Computed values

Sr3Ga2O6 in R-3 by r2SCANh → theoretical lowest direct bandgap 4.29 eV, theoretical E_gap with SO coupling 4.28 eV, ρ 4.67 g/cm^3, decomposition energy (negative if stable) 45 meV per atom
SrV2O5 in Pmmn, no. 59 by DFT-HSE06 → theoretical lowest direct bandgap 3.32 eV
Ga4GeSb2Te in I-42m, no. 121 by DFT-HSE06 → theoretical lowest direct bandgap 0.83 eV
Sr2SF2 in P-3m1, no. 164 by DFT-HSE06 → theoretical lowest direct bandgap 4.64 eV
BaBi2Nb2O9 in I4/mmm by DFT-HSE06 → theoretical lowest direct bandgap 3.22 eV
BaSn3O4 in R3m by DFT-HSE06 → theoretical lowest direct bandgap 1.89 eV
SrSc2(SeO3)4 in P-1 by r2SCANh → theoretical lowest direct bandgap 5.41 eV, ρ 3.97 g/cm^3, decomposition energy (negative if stable) 3 meV per atom
Na3AlP2 in Ibam, no. 72 by DFT-HSE06 → theoretical lowest direct bandgap 2.34 eV
Ag2Se in Pnma, no. 62 by DFT-HSE06 → theoretical lowest direct bandgap 0.33 eV, theoretical E_gap with SO coupling 0.18 eV [measured: Ag2Se (P212121): band gap = 0.08 eV (293 K), band gap = 0.2 eV (polycrystal)]
Ba5V5O14 in P-3m1, no. 164 by DFT-r2SCAN → theoretical lowest direct bandgap 0.31 eV
CuGeAsS in R3m by DFT-HSE06 → theoretical lowest direct bandgap 0.34 eV, ρ 4.97 g/cm^3, decomposition energy (negative if stable) -32 meV per atom
Ba3Ga3NbSi2O14 in P321 by DFT-HSE06 → theoretical lowest direct bandgap 5.36 eV, theoretical E_gap with SO coupling 5.25 eV, ρ 5.02 g/cm^3, decomposition energy (negative if stable) -12 meV per atom
K4Hf5O12 in P-3m1, no. 164 by DFT-HSE06 → theoretical lowest direct bandgap 4.73 eV
La2NiO4 in P42/ncm by r2SCAN+U → theoretical lowest direct bandgap 2.98 eV
HfGeTe3 in Pnma by HSE06+D3 → theoretical lowest direct bandgap 0.54 eV, ρ 7.10 g/cm^3, decomposition energy (negative if stable) 58 meV per atom
Ga2SiSe in I-42d, no. 122 by DFT-HSE06 → theoretical lowest direct bandgap 1.84 eV, theoretical E_gap with SO coupling 1.67 eV